Calculated properties

ordered Sc0.5In0.5N in Pmmn, 6 GPa | HSE | computed band-gap energy 2.98 eV
Cu2SnS3 in Cc, at 9 GPa | HSE | computed band-gap energy 0.99 eV
YFe2SiP in I4mm | r²SCAN+SOC | computed band-gap energy 0.00 eV
Al2ZnSiO6 in R3 | GW (G0W0 from HSE06) | computed band-gap energy 7.96 eV
ZrSe in P6_3mc | rev-vdW-DF2 | computed band-gap energy 0.00 eV
LaAuTe2 in C2/m | GW (G0W0 from r²SCAN) | computed band-gap energy 1.08 eV
ordered In0.75Al0.25N in R3m | HISS | computed band-gap energy 1.93 eV
C2H3AgClN in P2_1/m, 6 GPa | DD-RSH-CAM | computed band-gap energy 5.31 eV
ordered Mg0.6Zn0.2Cd0.2 in Cm | HSE | computed band-gap energy 0.00 eV
ZnN6 in P2_1/c, +1.5% [010] uniaxial strain, lateral dimensions fixed | DD-r²SCANH | computed band-gap energy 6.64 eV
cesium magnesium bromide (CsMgBr3) in P6_3/mmc | vdW-DF-cx | computed band-gap energy 4.24 eV
YScO2 in R-3m | HISS | computed band-gap energy 0.00 eV
ordered Cd0.25Hg0.75Se0.75Te0.25 in R3m | vdW-DF2 | computed band-gap energy 0.00 eV
oxygen difluoride (OF2) in I4_1/amd, 0.5 GPa | PBEsol+D3 | computed band-gap energy 2.22 eV
zinc-blende GaN in F-43m, -1.5% uniaxial strain along [111] | HSE | computed band-gap energy 2.99 eV [experimental value: unstrained GaN (zincblende, F-43m): band gap 3.3 eV (0 K, direct)]
Ag8Ni in I4/mmm | LDA | computed band-gap energy 0.00 eV
Al5P3BiSb in R3m, [1-100]–[0001] shear strain: +5.4% | HISS (remark: doubtful) | computed band-gap energy 0.37 eV
ordered Cs0.25K0.25Rb0.5MgBi in I4mm, using the CsKRb2Mg4Sb4 cell parameters | RS-DDH | computed band-gap energy 1.13 eV
Mg2GeZnO4 in Pmm2 | HSE | computed band-gap energy 2.28 eV
RuMo3 in Pm-3n | HSE | computed band-gap energy 0.00 eV [experimental value: band gap 0 eV (A15, a metal, no gap)]
InNaS2 in R-3m, using the NaInSe2 cell parameters | vdW-DF2 | computed band-gap energy 0.75 eV [experimental value: unstrained InNaS2 (R-3m): band gap 2.3 eV]
SrHg3Ga in I4mm, -1.5% uniaxial strain along [100] | HSEsol | computed band-gap energy 0.00 eV
LiIO3 in P63, at 5 GPa | RS-DDH | computed band-gap energy 5.47 eV [experimental value: LiIO3 (P63) at ambient pressure: band gap 4.43 eV (experimental indirect gap at room temperature)]
Na2SCl4IBr in I4 | GGA-PBEsol | computed band-gap energy 1.65 eV